Pb₂ZrHfO₆ (P4/mmm)
functional: mBJ
remark: doubtful
electron effective mass: 0.35 m₀

Ge₂N₂O (Imm2), -3% uniaxial deformation along [010]
functional: PBE+D3
electron effective mass: 0.33 m₀

calcite-type NaNO₃, ε_biax = +1.5% in the (112̄0) plane, all other strains zero
functional: PBE
remark: doubtful: the differences between the cells may be largely numerical noise or rounding
electron effective mass: 2.40 m₀

YInGeSiO₇ (P1), (001) biaxial strain, ε = +2%
functional: PBEsol
electron effective mass: 0.39 m₀

ordered Ge₂.₅Si₀.₅N₄ (R3̄m)
functional: WC
electron effective mass: 0.40 m₀

CsHSO4 (P21/c), -2.4% uniaxial strain along [100], other dimensions held
functional: LDA
electron effective mass: 0.51 m₀

ZrWO5 (Pm), +1% biaxial strain in the (001) plane
functional: rev-vdW-DF2
electron effective mass: 0.67 m₀

double perovskite LiSr₂ReO₆ (Fm3̄m), +3% uniaxial deformation along [111]
functional: PBEsol
electron effective mass: 0.89 m₀

Na₂ZnO₂ (Ibam)
functional: PBE
electron effective mass: 0.29 m₀

ordered Ga₀.₈Al₀.₂As (I4̄)
functional: r2SCAN+rVV10
electron effective mass: 0.07 m₀

KLaSn₂O₆ (Amm2), (010) biaxial strain, ε = +2%
functional: PBEsol
electron effective mass: 0.15 m₀

PbSbAsO₆ (P3̄1c), (0001) biaxial strain, ε = +2.4%
functional: LDA
electron effective mass: 0.37 m₀

InGaP2 (P3m1)
functional: WC
electron effective mass: 0.18 m₀
experiment: InGaP2 (alloy, F-43m): electron mass = 0.092 m_e (film, optically detected cyclotron resonance)

ZrTiO4 (P2/c), +2% biaxial strain in the (010) plane, other dimensions held
functional: PBEsol
electron effective mass: 0.73 m₀

Ga₅AlP₄As₂ (Cm)
functional: r2SCAN
remark: doubtful
electron effective mass: 0.33 m₀

Pb₃SnTe₄ (P4/mmm), ε_biax = +2.4% in the (001) plane, all other strains zero
functional: PBE
electron effective mass: 0.14 m₀

alpha-quartz SiO₂ (P3₂21), +1% uniaxial deformation along [0001]
functional: PW91
electron effective mass: 0.51 m₀
experiment: SiO2 (amorphous): electron mass = 0.5 m_e (film, tunnelling effective mass, thermally grown thin oxide, Fowler-Nordheim tunnelling)

ZnBi₂Te₄, ultrathin sheet, isotropic in-plane strain of +1.2%
functional: revPBE
remark: doubtful
electron effective mass: 0.08 m₀

ZnSnSe₂ (Pm)
functional: BLYP
electron effective mass: 0.29 m₀

Ruddlesden-Popper Ba₃Zr₂S₇ (I4/mmm), (001) biaxial strain, ε = -2.4%
functional: r2SCAN+D3(BJ)-ATM
electron effective mass: 0.24 m₀

BiAlPAs (P3m1)
functional: LAK
electron effective mass: 0.29 m₀

Cs₂Zn₃N₂Se (P6/mmm)
functional: LDA
electron effective mass: 0.25 m₀

BeS (P4₂/mnm)
functional: r2SCAN
electron effective mass: 0.46 m₀

Y₂ScInN₄ (P4mm)
functional: WC
electron effective mass: 0.21 m₀

Ge₂HfZrO₆ (I4mm), 6 GPa
functional: r2SCAN
electron effective mass: 0.48 m₀

ZnTiWO6 (Cm), +2% uniaxial strain along [100], other dimensions held
functional: LDA
remark: doubtful
electron effective mass: 1.56 m₀

RbN₃ (P4/mmm)
functional: PBEsol
electron effective mass: 0.62 m₀

zincblende MgTe
functional: LDA (VWN)
electron effective mass: 0.16 m₀

chalcopyrite CdSiAs₂
functional: PBE
electron effective mass: 0.04 m₀

PbSiN₂ (P3m1), ε_biax = +1% in the (0001) plane, all other strains zero
functional: LDA
remark: doubtful
electron effective mass: 0.60 m₀

SnGe₃Si₂N₈ (Pm)
functional: PBE
electron effective mass: 0.29 m₀

Y2Mn2O7 (Fd-3m), -0.75% uniaxial strain along [001]
functional: PBEsol
electron effective mass: 1.11 m₀